Task: estimate the DFT (PBEsol) result for Zn2GeO4 (I-42m) (on the lattice of Zn2SiO4) (remark: without LO-TO splitting).
Answer: highest zone-center phonon 748 cm-1
Measurements on unstrained Zn2GeO4 (R-3) find a highest zone-centre phonon of 802 cm⁻¹ (micro-Raman).

Q: What does DFT (PBEsol) give for Zr₃AgZn₂ intermetallic (P4/mmm) (under biaxial strain of +0.8% in the (001) plane)?
A: The volume is 18.4 Å³/atom.

Task: estimate the r2SCAN meta-GGA result for cadmium lead antimonide (CdPbSb₂) (I-42d).
Answer: density of states within about 0.2 eV of the Fermi level 0.075 states/eV per atom

Q: What does DFT (PBEsol) give for rock-salt LaO (+3% biaxial strain parallel to (001), zero out-of-plane strain)?
A: The resistivity at 300 K is 19.9 μΩ cm.
Experimentally, unstrained LaO (NaCl type, Fm-3m) has a resistivity of 270 μΩ cm (300 K).

Q: What does DFT (PBEsol) give for magnesium indium nitride (Mg₂InN) (P6₃/mmc)?
A: The resistivity at 300 K is 37.5 μΩ cm.

Q: What does r2SCAN meta-GGA give for YCuRh2C (P4/mmm)?
A: The formation energy is -0.27 eV/atom.

Task: estimate the WC result for zirconium vanadium carbide (ZrV₅C₆) (P4/mmm) (with the lattice vectors of ZrTi₅C₆).
Answer: density of states within about 0.4 eV of the Fermi level 0.641 states/eV per atom

Task: estimate the MACE-MPA-0 (machine-learned potential) result for Ba2Zn2SiSn (P-6m2).
Answer: bulk modulus 39 GPa

Q: What does DSH+SOC give for scandium indium oxide (ScIn₃O₆) (Pmn2₁)?
A: The theoretical band gap is 3.66 eV.

Task: estimate the DFT (PBEsol) result for sodium mercury tin selenide (Na₂HgSnSe₄) (I-4).
Answer: volume 30.4 Å³/atom

Q: What does DFT (PBEsol) give for In4PAsBi2 (P-42m)?
A: The elastic constant C44 is 22.28 GPa, the Poisson's ratio (Hill average) is 0.321, the longitudinal speed of sound in a polycrystal is 3.324 km/s, the transverse speed of sound in a polycrystal is 1.705 km/s and the elastic Debye temperature is 179.2 K.

Q: What does LAK give for Mg2CaBN3 (P63/mmc) (-1.5% biaxial strain in the (0001) plane, other dimensions held)?
A: The energy relative to the unstrained cell is 4.403 meV/atom and the mean in-plane stress, positive in tension is -3.328 GPa.

Q: What does HSE06+D3(BJ) give for HfSe3 (P21/m) (-1.5% biaxial strain in the (001) plane) (remark: doubtful: the result may have an error that comes from the set-up or the analysis)?
A: The theoretical smallest direct gap is 0.755 eV and the mean in-plane stress, positive in tension is -2.180 GPa.

Q: What does MS-B86bl give for PdAuNiIn (Pmmm)?
A: The density of states within about 0.2 eV of the Fermi level is 0.305 states/eV per atom and the mean Fermi velocity is 3.731 10⁵ m/s.

Task: estimate the HSE06 hybrid DFT result for francium barium chloride (Fr₂BaCl₄) (I4/mmm) (with the lattice vectors of Fr₂PbCl₄).
Answer: mean distance to the nearest neighbour 3.036 Å and mean distance from the Ba site to its 6 nearest neighbours 2.901 Å

Task: estimate the r2SCAN meta-GGA result for NbPtGa intermetallic (F-43m).
Answer: electron effective mass 0.15 m_e